Calculated properties

At the r2SCAN+rVV10 level, niobium aluminum bismuth antimonide (NbAl31Bi16Sb16) (C2) (remark: the magnetic order is undecided) shows a largest atomic moment of 1.36 μB, a magnetisation of 0.01 T and a lead of parallel spins over the best other order of 0.0 meV per magnetic atom.

According to r2SCAN, the Cs-Pt compound CsPt (P63/mmc) has a largest atomic moment of 0.17 μB, a magnetisation of 0.03 T and a size of the spin polarisation at Fermi level of 26 %.

As measured, CuCrO2 (R-3m) has an ordered moment of 2.8 μB (single crystal, for Cr, 5 K, neutron diffraction). At the r2SCAN+U+rVV10 level, delafossite copper(I) chromite shows a largest atomic moment of 2.42 μB, a magnetisation of 0.00 T and a lead of parallel spins over the best other order of -10 meV per magnetic atom.

At the r2SCAN+U level, GaTiF6 (P-1) (remark: the magnetic order is undecided) shows a largest atomic moment of 0.72 μB, a magnetisation of 0.12 T and a lead of parallel spins over the best other order of 0.0 meV per magnetic atom.